Within HSE06+D3, CS2 (Pa-3, no. 205) is found to have an atomic volume of 31 Å3/atom.
Within PET-OMat-S (machine-learned potential), CeIrAl4Sn2 (P4/mmm, no. 123) is found to have an atomic volume of 21 Å3/atom.
MgTl2CdF6 (P4/mmm) (at 12 GPa) was studied in PBEsol, where its atomic volume equals 14 Å3/atom.
InAu2Al2P5 (C222_1, no. 20) was studied in SevenNet-0 (machine-learned potential), where its atomic volume equals 22 Å3/atom.
Zr2Ti4GeAs2 (Amm2, no. 38) (+1% (001) biaxial strain) was studied in PBEsol, where its atomic volume equals 17 Å3/atom.
Within r2SCAN, Hf2Zr6ON (P4/mmm, no. 123) (ordered, space group P4/mmm, 67% unlike pairs) is found to have an atomic volume of 19 Å3/atom.
Within SevenNet-0 (machine-learned potential), Ni8Zn5HgGe2 (Cmmm, no. 65) is found to have an atomic volume of 13 Å3/atom.
Within LDA, Y2ScGaN4 (Cmmm, no. 65) is found to have an atomic volume of 12 Å3/atom.
Within HSE06, GaSnBi (I4mm, no. 107) (+0.5% (100) biaxial strain) is found to have an atomic volume of 26 Å3/atom.
BaCaNH (P63mc) (-1.2% uniaxial strain along [0001]) was studied in r2SCAN, where its atomic volume equals 19 Å3/atom.
TaNiSi2 (Cmcm, no. 63) was studied in r2SCAN, where its atomic volume equals 14 Å3/atom.
Within r2SCAN, Sc2RuPd (Fm-3m) is found to have an atomic volume of 17 Å3/atom.
Within r2SCAN, Nb3Cr2 (P4/mmm) is found to have an atomic volume of 15 Å3/atom.
Cs2SnF2Br4 (C2/m, no. 12) was studied in r2SCAN, where its atomic volume equals 34 Å3/atom.
Ba3Ga2Ge2 (Immm) (+2.4% biaxial strain in the (001) plane) was studied in PBEsol, where its atomic volume equals 31 Å3/atom.
CaC2-II was studied in HSE12s, where its atomic volume equals 16 Å3/atom. Experimentally, CaC2 (P-1) has a volume of 16.32 Å³/atom (diffraction).
M-GdNbO4 (+2% strain applied along the [010] axis) was studied in PBEsol, where its atomic volume equals 13 Å3/atom.
Ni4AgCuAl2 (R-3m, no. 166) was studied in PBEsol, where its atomic volume equals 12 Å3/atom.
Within PBEsol, HfZr3TiO10 (R3m) is found to have an atomic volume of 10 Å3/atom.
HfGeN2O (Cc) (-0.5% biaxial strain in the (001) plane) was studied in HSE06, where its atomic volume equals 17 Å3/atom.
NaTiSe2 (C2/c) was studied in PBEsol (remark: doubtful: it relaxed to a cell whose proportions differ from the given one's by over 8%), where its atomic volume equals 21 Å3/atom.
In2F3 (C2/m) (-0.75% biaxial strain in the (001) plane) was studied in PBEsol, where its atomic volume equals 18 Å3/atom.
Ag3GeF7 (R3m) (-1.5% uniaxial strain along [11-20]) was studied in SevenNet-l3i5 (machine-learned potential), where its atomic volume equals 14 Å3/atom.
Within r2SCAN, CsRb2MnO4 (I-42m, no. 121) (pressure: 0.5 GPa) is found to have an atomic volume of 21 Å3/atom.
TaNi3 (Pm-3m, no. 221) was studied in mBEEF, where its atomic volume equals 12 Å3/atom. Measurements on TaNi3 (Pmmn) find a volume of 12.34 Å³/atom (diffraction).
Within BEEF-vdW, FeCo2Ir2ZnGa2 (P4mm, no. 99) is found to have an atomic volume of 13 Å3/atom.
LaMnSbO6 (P312, no. 149) (+2% (0001) biaxial strain) was studied in PET-OMat-S (machine-learned potential), where its atomic volume equals 14 Å3/atom.
CaAuGe2 (Cmcm, no. 63) was studied in r2SCAN, where its atomic volume equals 21 Å3/atom.
SrAu3Ga2 (P6/mmm, no. 191) was studied in PET-OMat-S (machine-learned potential), where its atomic volume equals 21 Å3/atom.
PdTe5 (C2/m) was studied in PET-OMat-S (machine-learned potential), where its atomic volume equals 29 Å3/atom.
Within r2SCAN, MoIrCo (P21/m) is found to have an atomic volume of 13 Å3/atom.
LaSn (Pm-3m, no. 221) was studied in r2SCAN, where its atomic volume equals 31 Å3/atom.